Simulation summary

Q: What does SCAN give for hafnium silicate (F-43m)?
A: The ΔHf is -3.33 eV atom⁻¹.
Measurements on HfSiO4 (I41/amd) find a formation enthalpy of -2050 kJ/mol (powder, 298 K, drop solution calorimetry).

Task: estimate the LDA result for the Co-Cu-Ag compound CoCuAg2 (P4/mmm).
Answer: ΔHf 0.31 eV atom⁻¹

Task: estimate the LDA result for tantalum molybdenum telluride (TaMo3Te8) (P-6m2).
Answer: ΔHf -0.23 eV atom⁻¹

Task: estimate the vdW-DF result for GeHfO8SiZr (Cm) (remark: doubtful: it includes the strain energy of another functional's geometry).
Answer: ΔHf -2.85 eV atom⁻¹

Task: estimate the PBE result for vanadium zinc carbide (V3Zn2C) (P4132).
Answer: ΔHf -0.26 eV atom⁻¹

Task: estimate the r2SCAN result for strontium tin silicide (SrSn2Si2) (P-3m1) (remark: doubtful: it includes the strain energy of another functional's geometry).
Answer: ΔHf -0.10 eV atom⁻¹

Q: What does PBE+U give for europium cadmium niobium oxide (Eu3CdNb2O9) (P-3m1)?
A: The ΔHf is -2.96 eV atom⁻¹.

Q: What does PBEsol give for hafnium zirconium titanium nitride (HfZr4TiN6) (Pm)?
A: The ΔHf is -1.95 eV atom⁻¹.